Q: What does DFT-PBEsol give for the (11-20) face of hexagonal ZrNbRuC in No. 187 (4.7 Å film)?
A: The computed Eg is 0.0 eV.

Q: What does DFT (r2SCAN) give for CsMnInCl6 in P312?
A: The computed Eg is 2.8 eV.

Q: What does DFT (LDA) give for a sheet of monoclinic ordered MoSe1.8Te0.2 in No. 8 (2 layers)?
A: The computed Eg is 1.0 eV.
In the lab, MoSe1.8Te0.2 (alloy, P63/mmc) shows an optical gap of 1.49 eV (1 layer, photoluminescence peak).

Task: estimate the DFT-PBEsol result for a (110) film of SrSc4Zn5 (about 7 Å thick (on the ordered crystal's own axes), with Ba for the outermost Sr).
Answer: computed Eg 0.0 eV

Task: estimate the DFT (LDA) result for the (10-11) surface of Ca3N2 in P-3m1 (8.9 Å film).
Answer: computed Eg 1.0 eV
Experimentally, bulk Ca3N2 (α, anti-bixbyite, Ia-3) has a band gap of 1.55 eV.

Task: estimate the HSE06+D3 result for a sheet of monoclinic Hf2TiS5Se in No. 8 (3 layers).
Answer: computed Eg 1.2 eV

Q: What does BEEF-vdW give for cubic La3RhIn4 in No. 229?
A: The computed Eg is 0.0 eV.

Q: What does DFT (LDA) give for SnGe2Te6 in C2/c?
A: The computed Eg is 0.3 eV.